Calculated properties

[r²SCANh] InBr (Cmcm): theoretical band gap = 1.77 eV; vs measured: band gap = 2.13 eV (an indirect exciton gap, at 2 K, by wavelength-modulated absorption, on a single crystal)
[vdW-DF3-opt2] ErAG (Er₃Al₅O₁₂): energy of formation = -3.53 eV/atom
[SCAN] kesterite-type Cu₂ZnSnS₄: theoretical least direct gap = 0.42 eV
[HSEsol] ilmenite MgTiO₃ (remark: of the electrons alone, at long wavelengths): refractive index = 2.03, birefringence = 0.232; vs measured: refractive index = 2.19 (geikielite (hexagonal), mean index)
[BLYP] rock-salt EuTe (Fm3̄m): longitudinal speed of sound = 3.05 km/s, transverse speed of sound = 1.86 km/s, Debye temperature = 180 K; vs measured: Debye temperature = 189 K (single crystal, from elastic constants, from ultrasonic elastic constants at 77.6 K)
[DD-r²SCANH with spin-orbit coupling] ZrSeS (P3m1), on the r2SCAN+rVV10 structure: theoretical least direct gap = 1.99 eV
[LC-ωPBE] Ag₅IO₆ (R3̄c), on the r2SCAN structure: theoretical band gap = 6.26 eV; vs measured: band gap = 1.4 eV (optical)
[GGA-PBE] perovskite GdMnO₃: lattice constant a = 5.956 Å, lattice constant b = 7.419 Å, lattice constant c = 5.345 Å; vs measured: a = 5.318, b = 5.866, c = 7.431 Å (orthorhombic distorted perovskite (Pbnm), single crystal, Pbnm setting, on the paper's own axes)
[PBE+D3] rhombohedral CsGeBr₃ (R3m): energy of formation = -1.16 eV/atom
[r²SCAN0] YbVO₄ (I4₁/amd): net moment = 0.17 μB/atom
[HSE] altaite (PbTe), on the r2SCAN+rVV10 structure: theoretical band gap = 1.15 eV; vs measured: band gap = 0.29 eV (powder, diffuse reflectance)
[PBE0] trippkeite (CuAs₂O₄): volume = 15.6 Å³/atom; vs measured: volume = 14.65 Å³/atom (diffraction)
[r²SCAN+rVV10] KEuPSe₄ (P2₁/m): cohesive energy = 3.68 eV per atom
[GGA-PBEsol] Na₂W₂O₇ (Cmce): lattice constant a = 7.224 Å, lattice constant b = 11.919 Å, lattice constant c = 14.794 Å; vs measured: a = 7.216, b = 11.899, c = 14.716 Å (diffraction, on the paper's own axes)
[HSE06+D3] Li₂PbGeS₄ (I4̄2m): volume = 19.7 Å³/atom
[vdW-DF3-opt2] Rh: bulk modulus = 277 GPa; vs measured: bulk modulus = 269 GPa
[LDA] LBO (LiB₃O₅): lattice constant a = 8.192 Å, lattice constant b = 7.246 Å, lattice constant c = 5.198 Å; vs measured: a = 8.511, b = 7.411, c = 5.173 Å (298 K, diffraction, on the paper's own axes)
[BLYP] rutile GeO2 (P42/mnm): bulk modulus = 180 GPa; vs measured: bulk modulus = 265 GPa (rutile)
[r²SCAN+rVV10] sulvanite Cu₃NbS₄ (P4̄3m): lattice constant a = 5.441 Å; vs measured: a = 5.501 Å (powder XRD)
[vdW-DF3-opt2] KCu₄AsS₄ (P2₁): energy of formation = -0.42 eV/atom
[r²SCAN+D4] Ti2InC (P63/mmc): lattice constant a = 3.125 Å, lattice constant c = 14.098 Å; vs measured: a = 3.133, c = 14.1 Å (211 MAX phase, hexagonal, powder, 300 K, synchrotron XRD)
[r²SCAN with independent particles and HSE06's gap, at 589 nm] natisite-type Li₂TiGeO₅, on the r2SCAN structure: refractive index = 1.86, birefringence = 0.0843
[r²SCAN] 2H-ZnS: elastic constant C33 = 150 GPa, elastic constant C44 = 29.3 GPa, elastic constant C66 = 34.1 GPa; vs measured: C33 = 140 GPa (single crystal, ultrasonic), C44 = 28 GPa (single crystal, ultrasonic), C66 = 32.4 GPa
[PET-OMAD, Reuss's bound at 300 K, on a structure that the potential relaxed and DFT didn't] B2 CsBr: bulk modulus = 12 GPa; vs measured: bulk modulus = 15.92 GPa